{"compound": "Sn₂C", "space_group": "I4₁/amd", "method": "MACE-MPA-0 (machine-learned potential)", "cell volume per atom [Å3/atom]": 19.0}
{"compound": "zinc pyroarsenate", "space_group": "C2/m", "method": "CHGNet 0.3.0 (machine-learned potential)", "cell volume per atom [Å3/atom]": 12.4, "measured": "Zn2As2O7 (C2/c): volume = 12.13 Å³/atom (240 K, diffraction)"}
{"compound": "titanium carbide", "space_group": "P6₃mc", "method": "PET-MAD-S 1.6 (machine-learned potential)", "cell volume per atom [Å3/atom]": 12.1, "measured": "TiC (Fm-3m): volume = 10.13 Å³/atom (diffraction)"}
{"compound": "Mo", "space_group": "Im-3m", "system": "-0.75% biaxial strain in the (001) plane", "method": "EAM (force field)", "cell volume per atom [Å3/atom]": 15.5, "measured": "unstrained Mo (Im-3m): volume = 15.58 Å³/atom (diffraction)"}
{"compound": "CeRuPO", "space_group": "P4/nmm", "system": "at 20 GPa", "method": "DFT-PBEsol", "cell volume per atom [Å3/atom]": 13.8}
{"compound": "HgCd3S2Se2", "space_group": "P3m1", "method": "Stillinger-Weber (force field)", "cell volume per atom [Å3/atom]": 26.3}
{"compound": "AlTaO4", "space_group": "Pbcn", "system": "+0.8% biaxial strain in the (010) plane", "method": "DFT-PBEsol", "cell volume per atom [Å3/atom]": 10.1, "measured": "unstrained AlTaO4 (Pbcn): volume = 10.06 Å³/atom (diffraction)"}
{"compound": "Cd3In", "space_group": "Pm-3m", "method": "DFT (LDA)", "cell volume per atom [Å3/atom]": 20.9}
{"compound": "HoCoZn4", "space_group": "Pmma", "method": "DFT-PBE", "cell volume per atom [Å3/atom]": 16.5}
{"compound": "In₂AlAs₃", "space_group": "P3m1", "method": "DFT (LDA)", "cell volume per atom [Å3/atom]": 25.5}
{"compound": "Ni₇Ru", "space_group": "Fm3̄m", "method": "MACE-MPA-0 (machine-learned potential)", "cell volume per atom [Å3/atom]": 11.4}
{"compound": "Ga3BIn", "space_group": "Pm-3m", "method": "DFT-r2SCAN", "cell volume per atom [Å3/atom]": 17.9}